DFT results

brannerite-type O6V2Zn was studied in HSE06, where its theoretical min. direct gap equals 3.85 eV and its theoretical band gap including spin-orbit coupling equals 3.82 eV. Experimentally, O6V2Zn (C2/m) has a smallest direct gap of 2.6 eV (powder, diffuse reflectance) and a band gap of 2.09 eV (powder, diffuse reflectance). Within HSE06, La2MoN4 [P21/c] is found to have a theoretical min. direct gap of 2.79 eV and a theoretical band gap including spin-orbit coupling of 2.78 eV. Within HSE06, trigonal BiCaCl6Cs [P312] is found to have a theoretical min. direct gap of 5.12 eV, a theoretical band gap including spin-orbit coupling of 3.88 eV and a theoretical E_g^dir (with SOC) of 3.90 eV. triclinic Al2FeSSe3 [P1] was studied in HSE06, where its theoretical min. direct gap equals 3.09 eV. Within HSE06, triclinic C20H16FeN6O10 [P-1] is found to have a theoretical min. direct gap of 2.19 eV. Within GW (G0W0 from r2SCAN), monoclinic AsS2 [C2] is found to have a theoretical min. direct gap of 3.05 eV, a quasiparticle weight at the valence band maximum of 0.75, a spectral weight of the quasiparticle peak at the CBM of 0.78, a theoretical band gap including spin-orbit coupling of 2.70 eV and a theoretical E_g^dir (with SOC) of 3.03 eV. orthorhombic C2H4AlCl4Cu [Pna21] was studied in HSE06, where its theoretical min. direct gap equals 5.39 eV and its theoretical band gap including spin-orbit coupling equals 5.34 eV. orthorhombic HgKSnTe4Tl [I222] was studied in HSE06, where its theoretical min. direct gap equals 1.45 eV, its theoretical band gap including spin-orbit coupling equals 1.11 eV and its theoretical E_g^dir (with SOC) equals 1.19 eV. Within HSE06, triclinic CoCs2Li2O4 [P-1] is found to have a theoretical min. direct gap of 3.25 eV. triclinic AgScCr2O8·2H2O [P-1] was studied in HSE06, where its theoretical min. direct gap equals 2.93 eV and its theoretical band gap including spin-orbit coupling equals 2.80 eV. rhombohedral GdGeOP [R-3m] was studied in HSE06, where its theoretical min. direct gap equals 0.71 eV. monoclinic CrNaO6Ti2 [C2/c] was studied in HSE06, where its theoretical min. direct gap equals 4.24 eV. Within HSE06, orthorhombic AlGaRb2Se4 [Fddd] is found to have a theoretical min. direct gap of 3.30 eV and a theoretical band gap including spin-orbit coupling of 3.30 eV. Within HSE06, NiBrCl [Pmn21] is found to have a theoretical min. direct gap of 3.60 eV. trigonal BiBr6KV [P-31c] was studied in HSE06, where its theoretical min. direct gap equals 3.10 eV and its theoretical band gap including spin-orbit coupling equals 2.14 eV. Within r2SCAN+U, cubic MnO6SnSr2 [Fm-3m] is found to have a theoretical min. direct gap of 1.17 eV and a theoretical band gap including spin-orbit coupling of 1.06 eV. Within HSE06, Cs2CdI3Br [Immm] is found to have a theoretical min. direct gap of 2.95 eV, a theoretical band gap including spin-orbit coupling of 2.49 eV and a theoretical E_g^dir (with SOC) of 2.64 eV. Within r2SCAN, monoclinic Ba2Cu5GdS6 [C2/m] is found to have a theoretical min. direct gap of 1.30 eV. C3H6BrLiN2 [P21/c] was studied in HSE06, where its theoretical min. direct gap equals 5.90 eV and its theoretical band gap including spin-orbit coupling equals 5.81 eV. Within GW (G0W0 from HSE06), HgCdSeS [R3m] is found to have a theoretical min. direct gap of 1.00 eV, a quasiparticle weight at the valence band maximum of 0.76, a spectral weight of the quasiparticle peak at the CBM of 0.79, a theoretical band gap including spin-orbit coupling of 0.91 eV and a theoretical E_g^dir (with SOC) of 0.91 eV. Within HSE06, RbPO3 [P21/c] is found to have a theoretical min. direct gap of 6.83 eV and a theoretical band gap including spin-orbit coupling of 6.80 eV. Within HSE06, triclinic C14H32Gd2O28 [P-1] is found to have a theoretical min. direct gap of 5.74 eV. Within HSE06, K7SrBi2B15O30 [R32] is found to have a theoretical min. direct gap of 5.28 eV, a theoretical band gap including spin-orbit coupling of 4.47 eV and a theoretical E_g^dir (with SOC) of 4.47 eV. tetragonal BaCrS2 [P4/nmm] was studied in HSE06, where its theoretical min. direct gap equals 1.15 eV. Ag2NiTi2S6 [P-31m] was studied in HSE06, where its theoretical min. direct gap equals 1.51 eV. rhombohedral MgSe8Ti4 [R-3m] was studied in HSE06, where its theoretical min. direct gap equals 0.16 eV. Within HSE06, pyrochlore Lu2O7Ti2 is found to have a theoretical min. direct gap of 4.37 eV and a theoretical band gap including spin-orbit coupling of 4.31 eV. trigonal Cs2H6IrNa [P-3m1] was studied in HSE06, where its theoretical min. direct gap equals 3.88 eV, its theoretical band gap including spin-orbit coupling equals 3.49 eV and its theoretical E_g^dir (with SOC) equals 3.53 eV. trigonal GaO4SiTl [P31c] was studied in r2SCAN, where its theoretical min. direct gap equals 4.51 eV and its theoretical band gap including spin-orbit coupling equals 4.24 eV. Within HSE06, triclinic C11H4F3NS [P-1] is found to have a theoretical min. direct gap of 4.31 eV and a theoretical band gap including spin-orbit coupling of 4.21 eV. Within HSE06, tetragonal NbNiO6Sr2 [I4/m] is found to have a theoretical min. direct gap of 1.10 eV. Within HSE06, alpha-B2EuO4 is found to have a theoretical min. direct gap of 2.47 eV.